revM11 run on GeSi7 (P2/c), neutral Ge interstitial, 32-atom cell (remark: doubtful) finished: calculated largest gap near EF = 3.918 eV, calculated energy gap between occupied and unoccupied states = 3.918 eV
DFT (LDA) run on Ca3SbBr3 (Pm-3m, #221), neutral antisite bromine on the antimony sublattice, 28-atom supercell, elemental reference states (remark: doubtful: it includes the strain energy of another functional's geometry) finished: defect formation enthalpy ΔHf = 0.75 eV
DFT-r2SCAN run on Cr2RhN (P-6m2, #187), neutral chromium vacancy, 36-atom supercell finished: density of states within about 0.4 eV of the Fermi energy = 0.923 states/eV per atom
DFT-PBEsol run on CuAgB2S4 (I-4) finished: electron band mass = 0.57 m_0
evGW@r²SCAN run on Cd3Zn3S4Se2 (Cm, #8) finished: calculated energy band gap = 2.35 eV
DFT-r2SCAN run on Ni5Si (Cmmm, #65), (0 1 0) facet, 15.3 Å thick film finished: net magnetization = 0.30 Bohr magnetons per atom
SOGGA run on stannite Ag2ZnSnS4, niobium-on-tin substitution, 1/4 substitution (remark: doubtful: the moment doesn't fit the electron count, so bands are partly filled on this k-mesh) finished: total spin moment per cell = 0.777 Bohr magnetons, max. atomic spin moment ms = 0.510 Bohr magnetons
DFT-PBEsol run on Li2CO3 (P63/mcm), Mg substituting for Li, 1 in 12 finished: calculated largest gap near EF = 3.663 eV, calculated energy gap between occupied and unoccupied states = 0.000 eV [experiment: undoped Li2CO3 (C2/c): optical gap = 7.5 eV (roughly, between 7.1 and 7.6 eV by the onset's assumed shape, at 295 K, by reflection electron energy loss spectroscopy)]
DFT-r2SCAN run on BaYCu2Ge2 (P-3m1), Rb substituting for Ba, 1 in 4 finished: unit-cell edge length a = 4.376 Å, lattice constant c = 8.084 Å, mean dopant–neighbour distance over the 20 closest atoms = 3.871 Å, lattice volume change on a per-atom basis = 0.702 %
DFT-HSE06 run on VOF (P41212), (001) surface, 9.1 Å film finished: valence band maximum below the vacuum level = 5.29 eV
DFT-HSE06 run on ScFe4As2 (P42/mnm, #136), (1 0 0) facet, 3.5 Å thick film (remark: doubtful) finished: electron work function = 4.35 eV
r²SCAN+rVV10 run on Mn3Co (Fm-3m, #225), (1 1 0) facet, 7.9 Å thick film finished: net magnetization = 3.33 Bohr magnetons per atom